Measurements on Bi2O3 (P21/c) find a cohesive energy of 3.61 eV per atom (heats of formation). Measurements on Bi2O3 (bismite, P21/c) find a density of 9.37 g/cm³. At the r²SCAN+rVV10 level, tetragonal bismuth sesquioxide [I4/mmm] shows a volumetric mass density of 8.96 g cm⁻³, an E$_{compound}$ − E$_{competing}$ phases of 285 meV/atom and an E$_{coh}$ of 3.79 eV per atom.
According to r2SCAN, MgAu9 [P-3m1] has a volume per atom of 17.5 Å3/atom.
At the r²SCAN+rVV10 level, the (001) surface of BaSrPt2 [Pmmn] shows a γ$_{surf}$ of 0.52 J/m2.
At the HSE06+D3 level, hexagonal BrOTl$_3$ [P6$_3$/mmc] shows a ΔE$_f$ of -0.64 eV per atom.
According to VASP (PBE), Ge in Si(001) under +1.5% strain exposed to Cl at Δμ_Cl = −0.04 eV has an E$_{surf}$ of 0.365 J/m2, an average surface stress τ$_{avg}$ of 0.130 N/m, a phase-boundary distance of 0.84 eV and an energy of segregation of -0.0500 eV.
At the HSE06+D3 level, trigonal AsBeISi [P$\bar{3}$m1] shows a computed E$_g$ of 0.27 eV.
According to r2SCAN, Sr4PdO6 [R-3c] has a ΔE$_f$ of -2.44 eV per atom.
At the r2SCAN level, cubic PuRhBi intermetallic [F$\bar{4}$3m] shows a ΔE$_f$ of -0.62 eV per atom.
At the PBE level, WIr [P4/mmm] shows a ΔE$_f$ of -0.29 eV per atom.
At the r2SCAN level, HgSbO3 [P-1] shows a volume per atom of 15.1 Å3/atom.
According to r²SCAN+rVV10, hexagonal LiBaBi intermetallic [P6$_3$/mmc] has a net spin moment of 0.00 μB per atom.
According to r2SCAN, the (10$\bar{1}$0) surface of trigonal C$_2$NTa$_6$ [P$\bar{3}$1m] has a work function φ of 3.34 eV.
According to our DFT code (PBE), Pt/Cu/Rh(111) (ε = +2%) has a d-band center of -2.32 eV, a minimum exchange energy with the second layer of 0.12 eV, a height of OH above the scaling line of 0.45 eV, an overpotential for the oxygen reduction reaction of 0.393 V and a hydrogen evolution overpotential of 0.15 V.
When GaO(OH) (Pnma) is measured, the formation enthalpy is -705.1 kJ/mol (powder, from solubility measurements and heat-capacity entropy). At the r2SCAN level, beta-gallium oxide hydroxide shows a ΔE$_f$ of -1.71 eV per atom.
At the r2SCAN level, the (0001) surface of hexagonal lanthanum beryllium silicide La$_2$Be$_3$Si [P6/mmm] shows a γ$_{surf}$ of 1.36 J/m2.
At the r²SCAN+rVV10 level, orthorhombic potassium gold zirconium telluride K$_2$Au$_2$ZrTe$_4$ [C222] shows a net spin moment of 0.00 μB per atom.